{"formula": "Cu5 Sb1 Y1", "sg": "P4/mmm", "case": "fixed YPd5Sb cell", "xc": "PBEsol", "density of states within about 0.2 eV of the Fermi level [states/eV per atom]": 0.524}
{"formula": "B2 Ge1 O6 Pb1", "sg": "R-3", "xc": "PBEsol", "lowest optical phonon at the zone centre (negative if imaginary) [cm⁻¹]": 88.42, "mean electronic relative permittivity": 4.101, "long-wavelength refractive index (mean over directions)": 2.025, "birefringence (extraordinary less ordinary index)": -0.084}
{"formula": "B1 SrS", "xc": "PBEsol", "volume [Å³ per atom]": 26.7, "observed": "volume 27.27 Å³/atom (diffraction)"}
{"formula": "Ag1 As1 Ga2 Se2", "sg": "I-4m2", "xc": "PET-MAD-S 1.6 (machine-learned potential)", "bulk modulus [GPa]": 56}
{"formula": "Nb1 O4 Y1", "sg": "C2/m", "xc": "r2SCAN", "electron effective mass [electron masses]": 1.25}
{"formula": "BaCu4As2", "sg": "Cmmm", "case": "+2.4% biaxial strain in the (100) plane", "xc": "HSE12s+SOC", "density of states within about 0.2 eV of the Fermi level [states/eV per atom]": 0.265, "mean in-plane stress, positive in tension [GPa]": 2.844}
{"formula": "Au5 Y1", "sg": "F-43m", "xc": "HSE06", "lowest optical phonon at the zone centre (negative if imaginary) [cm⁻¹]": 17.75}
{"formula": "C1 N1 Nb1 Zr1", "sg": "Pmma", "xc": "PBEsol+DMFT", "largest lasting moment of a d shell in the paramagnet [μB]": 0.048, "largest instantaneous moment of a d shell [μB]": 1.645, "mass enhancement of the quasiparticles": 1.040}
{"formula": "hexagonal CrSi2", "case": "-1.2% [0001] uniaxial strain", "xc": "MS1", "calculated band gap [eV]": 0.84, "observed": "unstrained CrSi2 (P6222): band gap 0.3 eV (approximate)"}
{"formula": "Al1 As2 B2 P1", "sg": "Imm2", "xc": "PBEsol", "formation energy [eV per atom]": -0.13}
{"formula": "As1 Bi1 Y2", "sg": "P4/nmm", "xc": "LDA", "volume [Å³ per atom]": 29.6}
{"formula": "Cr1 Rb1 Se2", "sg": "I-4m2", "xc": "PBEsol", "magnetic moment [μB per atom]": 0.75}
{"formula": "Bi2 Cu1 Mn1 O6", "sg": "C2/m", "xc": "HISS", "remark": "not the ground state", "volume [Å³ per atom]": 12.0}
{"formula": "F6 Mo1 Na1 Tl2", "sg": "Fm-3m", "xc": "HISS", "calculated band gap [eV]": 3.62}
{"formula": "Al1 K1 Te2", "sg": "I4/mcm", "xc": "LDA", "formation energy [eV per atom]": -0.84}
{"formula": "B2 WMo", "sg": "Pm-3m", "xc": "LDA (VWN)", "remark": "doubtful: it includes the strain energy of another functional's geometry", "energy relative to the Cmmm structure [meV/atom]": -10.91}
{"formula": "C1 Ga1 O1 Sc1", "sg": "R-3m", "xc": "SevenNet-l3i5+D3(BJ) (machine-learned potential)", "remark": "without LO-TO splitting", "highest zone-center phonon [cm⁻¹]": 625}
{"formula": "Mn1 Ni5", "sg": "Cmmm", "xc": "LDA", "density of states within about 0.2 eV of the Fermi level [states/eV per atom]": 1.428, "spin polarisation near the Fermi level [%]": -14.66, "largest spin moment on one atom [μB]": 2.959}
{"formula": "Tl3Ga3SeS2Te3", "sg": "P1", "case": "at 2 GPa", "xc": "rVV10", "lowest optical phonon at the zone centre (negative if imaginary) [cm⁻¹]": 29.59}
{"formula": "Pd2GeSi", "sg": "P4mm", "xc": "mBEEF", "volume [Å³ per atom]": 14.6}
{"formula": "Ga1 Mn1", "sg": "P213", "case": "under 15 GPa pressure", "xc": "PBEsol", "density of states within about 0.2 eV of the Fermi level [states/eV per atom]": 0.797, "spin polarisation near the Fermi level [%]": -14.21, "largest spin moment on one atom [μB]": 1.650}
{"formula": "Ta4WC2N3", "sg": "P3m1", "xc": "SevenNet-0 (machine-learned potential)", "elastic constant C44 [GPa]": 77.95, "Poisson's ratio (Hill average)": 0.321, "longitudinal speed of sound in a polycrystal [km/s]": 5.381, "transverse speed of sound in a polycrystal [km/s]": 2.763, "elastic Debye temperature [K]": 413.1}
{"formula": "Si2 Ta1 Ti1", "sg": "Immm", "xc": "MACE-MPA-0 (machine-learned potential)", "bulk modulus [GPa]": 165}
{"formula": "N4 Y5", "sg": "R-3m", "xc": "rVV10", "density of states within about 0.2 eV of the Fermi level [states/eV per atom]": 0.306}
{"formula": "Ge1 Ni2 Pd1 Si2", "sg": "P4mm", "case": "fixed PtPdNi2Si2 cell", "xc": "PBEsol", "density of states within about 0.2 eV of the Fermi level [states/eV per atom]": 0.426, "Drude plasma energy (mean over directions) [eV]": 5.351, "Drude plasma energy (in the basal plane) [eV]": 5.185, "Drude plasma energy (along c) [eV]": 5.668, "resistivity times mean free path, ρλ (mean over directions) [10⁻¹⁶ Ω m²]": 10.31, "resistivity times mean free path, ρλ (in the basal plane) [10⁻¹⁶ Ω m²]": 10.92}
{"formula": "Hf1 Mg1 N2", "sg": "I-42d", "xc": "r2SCAN", "volume [Å³ per atom]": 14.0}
{"formula": "ZrSe", "sg": "Cmcm", "xc": "r²SCAN+D3(BJ)-ATM+SOC", "density of states within about 0.4 eV of the Fermi level [states/eV per atom]": 0.366}
{"formula": "CdNbCu4", "sg": "F-43m", "xc": "PET-OMat-S (machine-learned potential)", "bulk modulus [GPa]": 127}
{"formula": "Cd1 Mg1 S1 Se1", "sg": "P1", "xc": "r2SCAN", "highest zone-centre vibration of the computed cell [cm⁻¹]": 354.2, "energy of mixing from MgCdS2 and MgCdSe2 in the P1 structure [meV/atom]": -3.694}
{"formula": "beta-InSe", "sg": "P63/mmc", "case": "+2% uniaxial strain along [1-100], other dimensions held", "xc": "LDA", "energy relative to the unstrained cell [meV/atom]": 1.886, "uniaxial stress, positive in tension [GPa]": 1.378}
{"formula": "Al1 In3 N2 P2", "sg": "Amm2", "xc": "r2SCAN", "density [g/cm³]": 5.107, "mean distance to the nearest neighbour [Å]": 2.193, "lattice constant a [Å]": 3.699, "lattice constant b [Å]": 7.654, "lattice constant c [Å]": 10.60, "mean distance from In to its 4 nearest neighbours [Å]": 2.351}
{"formula": "Ge9 Si1", "sg": "I-4m2", "case": "-0.8% [110] uniaxial strain", "xc": "PBEsol", "energy relative to the unstrained cell [meV/atom]": 0.431, "uniaxial stress, positive in tension [GPa]": -0.762}